{"formula": "AlB4N5", "sg": "I-4m2", "case": "at 2.5 GPa", "xc": "GGA-PBEsol", "lowest optical phonon at the zone centre (negative if imaginary) [cm⁻¹]": 243.1, "mean lattice thermal conductivity at 300 K [W/(m K)]": 253.6, "lattice thermal conductivity across the c axis at 300 K [W/(m K)]": 311.4, "mean lattice thermal conductivity at 300 K with a single isotope of each element [W/(m K)]": 294.2}
{"formula": "cubic SbTi3", "xc": "r2SCAN+SOC", "volume [Å³ per atom]": 17.6, "expt.": "volume 17.76 Å³/atom (diffraction)"}
{"formula": "MgZnSSe", "sg": "P-4m2", "case": "+3% biaxial strain in the (001) plane", "xc": "r²SCAN", "static permittivity": 8.1}
{"formula": "Ge2SiTi3W3", "sg": "P-62m", "xc": "GGA-PBEsol", "density of states within about 0.2 eV of the Fermi level [states/eV per atom]": 0.819}
{"formula": "Ag2Cl6NaSc", "sg": "R3", "xc": "RS-DDH", "theoretical smallest direct gap [eV]": 5.540}
{"formula": "wurtzite GaN", "case": "+1% biaxial strain in the (10-10) plane", "xc": "GAM", "lowest optical phonon at the zone centre (negative if imaginary) [cm⁻¹]": 129.9, "mean electronic relative permittivity": 6.015, "long-wavelength refractive index (mean over directions)": 2.453, "expt.": "unstrained GaN (P63mc): electronic permittivity 5.35; unstrained GaN (wurtzite, P63mc): refractive index 2.3 (300 K)"}
{"formula": "AsGaInP", "sg": "P3m1", "case": "+1.6% biaxial strain in the (10-10) plane", "xc": "GGA-PBEsol", "volume [Å³ per atom]": 24.5}
{"formula": "IrNiV6", "sg": "Pm-3", "xc": "GGA-PBEsol", "lowest optical phonon at the zone centre (negative if imaginary) [cm⁻¹]": 142.0, "electron-phonon coupling constant λ": 0.499, "electrons' mean free path at 300 K [nm]": 2.627}